Simulation summary

| Crystal | Symmetry | System | Theory | Result | experimental value |
|---|---|---|---|---|---|
| CdSnO2 | P4mm | - | r2SCAN+rVV10 | a-axis length 3.883 Å; lattice constant c 4.410 Å; crystal density 6.570 g cm⁻³; mean nearest-neighbor separation 2.185 Å; shortest center-to-vertex distance in the Sn coordination polyhedron 2.168 Å; longest Sn–neighbour distance in the first coordination sphere 2.168 Å | - |
| greenockite (cadmium sulfide) | - | -1.6% (0001) biaxial strain | PBE | a-axis length 4.133 Å; lattice constant c 6.931 Å; crystal density 4.679 g cm⁻³; mean nearest-neighbor separation 2.551 Å; shortest center-to-vertex distance in the Cd coordination polyhedron 2.551 Å; longest Cd–neighbour distance in the first coordination sphere 2.564 Å | unstrained CdS (P63mc): density 4.9 g/cm³; unstrained CdS (hexagonal wurtzite, P63mc): a = 4.134 Å (powder X-ray diffraction) |
| BaAl2HfO6 | P4/mmm | at 5 GPa | r2SCAN | a-axis length 3.714 Å; lattice constant c 7.386 Å; crystal density 7.592 g cm⁻³; mean nearest-neighbor separation 1.980 Å; shortest center-to-vertex distance in the Ba coordination polyhedron 2.626 Å; longest Ba–neighbour distance in the first coordination sphere 2.825 Å | - |
| Ce3In | No. 221 | - | PBEsol | a-axis length 4.695 Å; crystal density 8.586 g cm⁻³; mean nearest-neighbor separation 3.320 Å | - |